Calculated properties

According to r²SCAN+rVV10, sodium ozonide (NaO₃) (Imm2, no. 44) has a site magnetic moment (max.) of 0.30 μB, a magnetisation μ0M of 0.00 T and an energy change from FM to the most stable non-FM ordering of -6 meV per magnetic atom.
At the DFT (PBE) level, Nb3W (Pm-3n) shows a mean atomic volume of 17.9 Å³ per atom.
According to r²SCAN+D4, S₂O₃F₄ (P1, no. 1) has a mean atomic volume of 14.7 Å³ per atom.
At the DFT (PBE) level, Y₂Ni₂In (Cmmm, no. 65) shows a computed Eg of 0.00 eV.
According to DFT (r2SCAN), cubic perovskite lanthanum scandium oxide has an E_f of -3.65 eV/atom.
According to DFT (r2SCAN), AlSi3C4H (P-3m1) has an E_f of -0.19 eV/atom.
According to r²SCAN+U+rVV10, cobaltosic oxide (Co₃O₄) (I4̄, no. 82) has an E_f of -0.98 eV/atom. Experiment gives Co3O4 (Fd-3m) a formation enthalpy of -891 kJ/mol (298 K).
At the r²SCAN+rVV10 level, ordered PdSe₀.₅S₁.₅ (P1, no. 1) shows a calculated density of 5.41 g/cm3, an energy above the lowest-energy combination of other phases of 13 meV per atom and a cohesive energy per atom of 3.80 eV/atom.
According to DFT (r2SCAN), CaRu₃B₂ (P6/mmm, no. 191) has a mean atomic volume of 13.2 Å³ per atom.
According to DFT (r2SCAN), quicksilver (Hg) (P6/mmm, no. 191) (non-spin-polarized) has a mean atomic volume of 26.4 Å³ per atom. Experiment gives Hg (P21/c) a volume of 45.13 Å³/atom (diffraction).
According to r²SCAN+rVV10, beta-indium(III) iodate has a mean atomic volume of 14.8 Å³ per atom. In the lab, In(IO3)3 (R-3) shows a volume of 14.97 Å³/atom (293 K, diffraction).
At the DFT (PBE) level, Cs3VSe4 (P21/m) shows an E_f of -1.11 eV/atom.